Simulation summary

Within HSE06 hybrid DFT, CsAuSiS₃ (C2/m) is found to have a theoretical least direct gap of 3.20 eV and a theoretical band gap with spin-orbit coupling of 2.78 eV. Ga2GeTe (I-42d) was studied in HSE06 hybrid DFT, where its theoretical least direct gap equals 1.03 eV. Na₂TlSb (Fm3̄m) was studied in HSE06 hybrid DFT, where its theoretical least direct gap equals 0.82 eV and its theoretical band gap with spin-orbit coupling equals 0.35 eV. Within HSE06 hybrid DFT, Ba₂SiS₄ (Pnma) is found to have a theoretical least direct gap of 4.09 eV. Within HSE06 hybrid DFT, LiGaGe2Se6 (Cc) is found to have a theoretical least direct gap of 2.38 eV and a theoretical band gap with spin-orbit coupling of 2.32 eV. As measured, LiGaGe2Se6 (Fdd2) has a band gap of 2.64 eV. Within HSE06 hybrid DFT, K2NiAs2 (Cmcm) is found to have a theoretical least direct gap of 1.40 eV and a theoretical band gap with spin-orbit coupling of 1.40 eV. Within HSE06 hybrid DFT, spinel MgSc2Se4 (Fd-3m) is found to have a theoretical least direct gap of 2.03 eV and a theoretical band gap with spin-orbit coupling of 1.87 eV. As measured, MgSc2Se4 (Fd-3m) has an optical gap of 2.3 eV (a weak edge, below a stronger one near 2.8 eV, at 295 K, from a Tauc plot of absorption, on a powder) and a band gap of 2.3 eV (powder, optical absorption). Within HSE06 hybrid DFT, Ba₃GeO₅ (I4/mcm) is found to have a theoretical least direct gap of 4.55 eV.